First-principles data

chalcopyrite CdSnP2 (I-42d) was studied in r2SCAN+rVV10, where its volume equals 25 Å³/atom.
Hf4ThN6 (Cmcm, orthorhombic) was studied in DFT (r2SCAN), where its volume equals 13 Å³/atom.
Within r2SCAN+rVV10, GeS (R3m) is found to have a volume of 21 Å³/atom. Measurements on GeS (Pnma) find a volume of 20.48 Å³/atom (diffraction).
Within DFT-PBEsol, Nb2TiB4 (Immm, orthorhombic) is found to have a volume of 10 Å³/atom.
Ca3NF3 (Pm-3m, cubic) was studied in hybrid DFT (HSE06), where its volume equals 16 Å³/atom.
RbCr3O8 (C2/m) was studied in hybrid DFT (HSE06), where its volume equals 16 Å³/atom.
AgMgGaTe3 (C2221) was studied in hybrid DFT (HSE06), where its volume equals 32 Å³/atom.
Within DFT (r2SCAN), Cu3CrTe4 (P-43m) is found to have a volume of 26 Å³/atom.